Sr4Co3IO12 (R-3) by r²SCAN+U => ΔEf -1.93 eV atom⁻¹
Tb2CdS4 (Pnma), (001) surface by DFT (r2SCAN) (remark: perhaps lowered by a distortion) => specific surface energy 0.74 J m⁻²
TlTi2CO2(0001) surface (P6_3/mmc, #194) by DFT (r2SCAN) => specific surface energy 0.14 J m⁻²
BaAg2SiTe4 (I222, #23) by HSE06 with spin-orbit coupling => Eg,dir − Eg (HSE06+SOC) 0.00 eV, Eg(HSE06) − Eg(HSE06+SOC) -0.03 eV
ordered BeTe0.8Se0.2 (I-4, #82), antimony on the tellurium site (Sb_Te) by the study of a defect (r²SCAN, along one configuration coordinate) => full width at half-maximum (FWHM) of the defect-related PL band at 300 K 0.25 eV, defect Huang-Rhys factor S 3.1
intermetallic IrCu(001) surface (P4/nmm, #129) by the study of adsorption in HSE06 (starting from r²SCAN's structures) (remark: on one of two sides that nearly tie) => hybrid-DFT (HSE06) adsorption energy for *H -0.10 eV, ΔE_ads(H) − ΔE_ads(CO) (HSE06) 0.81 eV
Ca2BiO2(AsO4) (Cmc21) by DFT (r2SCAN) => theoretical bandgap energy 3.80 eV
UHfC2 (uranium hafnium carbide) (R-3m, #166) by DFT (r2SCAN) => elastic shear modulus 126 GPa, Young's modulus of elasticity 300 GPa
intermetallic RhIn (P4/mmm, #123) by DFT (r2SCAN) => net magnetic moment μ 0.00 Bohr magnetons per atom
Ta4Sn2GeC2 (P-6m2, #187) by DFT (r2SCAN) => mass per unit volume 12.07 g/cm³, decomposition energy (negative if stable) 108 meV atom⁻¹, cohesive energy per atom 6.75 eV atom⁻¹, electronic density of states at the Fermi level N(EF) 0.28 per eV per atom
Rb12Zn17GeS24 (C2, #5) by DFT (r2SCAN) => mass per unit volume 3.77 g/cm³, decomposition energy (negative if stable) 25 meV atom⁻¹, cohesive energy per atom 3.13 eV atom⁻¹
RbYTi2O6 (P4/mmm) by hybrid DFT (HSE06) => theoretical bandgap energy 4.31 eV
NdZnSbO (P4/nmm, #129) by the study of doping limits (r²SCAN, against HSE06's band edges) => p-type doping limit above the VBM -0.98 eV, depth of the n-type pinning level below the bottom of the conduction band 0.32 eV
BeAs2O6(110) surface (C2/c, #15), against: GaAs by band alignment (HSE06, as a correction to r²SCAN+rVV10) => conduction-band discontinuity with respect to GaAs (HSE06 hybrid functional, lowest-energy surface) -1.77 eV, hole barrier height Φh from GaAs (HSE06, most stable facet) 5.48 eV, minimum band offset relative to GaAs (HSE06) -1.77 eV
Mn2Sc3AlO8 (manganese scandium aluminum oxide) (P4_332, #212), neutral oxygen vacancy (V_O), in the oxygen-rich limit by r²SCANh => formation enthalpy 6.65 eV
HfZrCuZn2Al (Cm, #8) by DFT (r2SCAN) => average volume per atom 16.2 A^3/atom
MgTiSi2Te6 (R3, #146) by DFT (r2SCAN) => mass per unit volume 4.79 g/cm³, decomposition energy (negative if stable) 20 meV atom⁻¹, cohesive energy per atom 3.44 eV atom⁻¹
AlN (aluminum nitride) (Pbca, #61) by hybrid DFT (HSE06) => theoretical direct band gap 5.30 eV; vs experimental value: AlN (F-43m): smallest direct gap 5.93 eV (film, spectroscopic ellipsometry)
intermetallic IrCu3 (P4/nmm, #129) by DFT (r2SCAN) => bulk modulus B 198 GPa
delafossite CuScO2 (R-3m, #166) by HSEsol => ΔEf -2.60 eV atom⁻¹
GaAlAs2O8 (P-1, #2) by r²SCAN+rVV10 => elastic shear modulus 141 GPa, Young's modulus of elasticity 356 GPa
LaGa4Ge2 (lanthanum gallium germanide) (C2, #5), (100) surface plane by DFT (r2SCAN) => E_vac − EF 3.93 eV
Cs2UO4 (cesium uranium oxide) (Pbam, #55) by hybrid DFT (HSE06) => theoretical bandgap energy 4.09 eV
Sc2O3 (scandium oxide) (R-3c, #167), start: r²SCAN by G0W0@r²SCAN => minimum direct band gap Eg (G0W0 on r2SCAN) 6.96 eV, ΔEg (direct minus fundamental, G0W0 from r²SCAN) 0.14 eV; vs experimental value: Sc2O3 (Ia-3): band gap 5.7 eV
Ba2Sr2SnTe5 (barium strontium tin telluride) (C2, #5), hydrogen at an interstitial site (H_i) by r²SCAN, against HSE06's band edges => donor ionization energy ΔED from the conduction band edge 1.35 eV, acceptor transition level relative to the valence band maximum 0.99 eV, ionization energy of the deepest defect level, measured from the nearer band edge 0.99 eV, E_f(H_i⁺, EF = E_VBM) 0.72 eV
KB4O6 (P-3) by DFT (r2SCAN) => mass per unit volume 2.26 g/cm³, cohesive energy per atom 6.30 eV atom⁻¹
Cs2Ba2TiNb2O10 (Cmcm, #63) by r²SCAN, for its lowest face => surface energy γ 0.08 J m⁻², ionization potential of the surface 3.10 eV
LuCoO3 perovskite (Pnma, #62) by DFT (r2SCAN) => mass per unit volume 9.44 g/cm³, decomposition energy (negative if stable) 19 meV atom⁻¹, cohesive energy per atom 6.10 eV atom⁻¹
AlB2-type MgB2(10-12) surface by r²SCAN+rVV10 => E_vac − EF 3.59 eV
LiScGeO4 (P4_122, #91) by G0W0 with spin-orbit coupling => theoretical bandgap energy 5.96 eV
RePt8 (I4/mmm), (110) surface by DFT (r2SCAN) => E_vac − EF 5.58 eV
K7Mo3O13 (potassium molybdenum oxide) (P1, #1) by r²SCAN+U => elastic shear modulus 12 GPa, Young's modulus of elasticity 31 GPa